Simulation summary

compound; symmetry; system; method; mean atomic volume [Å³/atom]; experiment
NaYS2; R-3m; -; PET-MAD-S 1.6 (machine-learned potential); 22.7; volume 22.49 Å³/atom (302 K, diffraction)
rhombohedral ZnTiI6; #148; -; DFT (LDA); 31.3; -
orthorhombic BaPbTi2O6; #38; -; DFT (PBE); 13.3; -
GdPtHgMg; F-43m; -; PBEsol+U; 20.5; -
cubic IrCu; #221; -; DFT (PBEsol); 12.7; -
tetragonal silver aluminium telluride (AgAlTe2); #122; +1.6% biaxial strain in the (001) plane; PET-OMat-S (machine-learned potential); 31.7; unstrained AgAlTe2 (I-42d): volume 29.31 Å³/atom (diffraction)
tetragonal Pb2TiTaO6; #123; -; DFT (PBEsol); 12.7; -
orthorhombic MgCo2O3; #71; -; PBE+U; 9.5; -
α-lithium iodate; -; -; DFT (PBE); 13.9; volume 13.44 Å³/atom (diffraction)
Fe13Si3; Pm-3m; -; SevenNet-0 (machine-learned potential); 11.2; -
trirutile-type nickel tantalate; -; spins alternating (001) planes; PBEsol+U; 11.2; NiTa2O6 (P42/mnm): volume 11.33 Å³/atom (diffraction)
tetragonal Ta5Ti2Ru7; #123; +0.75% biaxial strain in the (001) plane; DFT (PBEsol); 15.2; -
monoclinic Co2Pd2GeSi3; #6; -; MACE-MPA-0 (machine-learned potential); 13.5; -
spinel CuTi2S4; Fd-3m; at 1.5 GPa; SevenNet-l3i5 (machine-learned potential); 17.6; CuTi2S4 (Fd-3m) at ambient pressure: volume 17.89 Å³/atom (293 K, diffraction)
tetragonal CsRbSn2Br6; #123; +1% biaxial strain in the (100) plane; DFT (r2SCAN); 40.3; -
orthorhombic CuGe3Te4; #65; at 6 GPa; PET-MAD-S 1.6 (machine-learned potential); 22.6; -
HfTi2N3; P-3m1; -; PET-MAD-S 1.6 (machine-learned potential); 10.3; -
hexagonal VSiC2; #186; -; DFT (r2SCAN); 10.9; -
Hf3AuZn2; P-3m1; +2% uniaxial strain along [0001]; DFT (PBEsol); 18.1; -
rock-salt ScS; Fm-3m; -; DFT (PBE); 17.8; volume 17.23 Å³/atom (diffraction)
monoclinic MgGeTe3; #6; -2.4% biaxial strain in the (001) plane; rev-vdW-DF2; 29.2; -
cubic Laves phase Be2Ta; -; at 9 GPa; RPBE; 11.0; -
orthorhombic ordered Hf0.5Zr0.5O2; #65; +2% uniaxial strain along [001]; DFT (PBE); 13.0; -
orthorhombic ordered YMg1.5Cd2.5; #38; -; DFT (PBEsol); 23.7; -
layered LiTiO2; -; +1.6% uniaxial strain along [1-100]; DFT (PBEsol); 8.9; -
hexagonal In2ScAlO6; #187; -; DFT (PBE); 12.3; -
trigonal AlB3N3As; #156; -; PBE+D3(BJ); 8.7; -
hexagonal BiTaSe4; #187; -0.75% biaxial strain in the (0001) plane; PBE+D3(BJ); 23.8; -
orthorhombic Pd3Au3Sn2; #25; -2.4% biaxial strain in the (001) plane; DFT (r2SCAN); 17.3; -
β′-MgAg; -; -; DFT (PBEsol); 17.6; volume 16.85 Å³/atom (diffraction)
trigonal ordered Ga0.5Al0.5N; #156; -1% biaxial strain in the (0001) plane; DFT (PBEsol); 10.8; -
monoclinic Li2VO3; #9; spins ferromagnetic; DFT (PBE); 8.5; -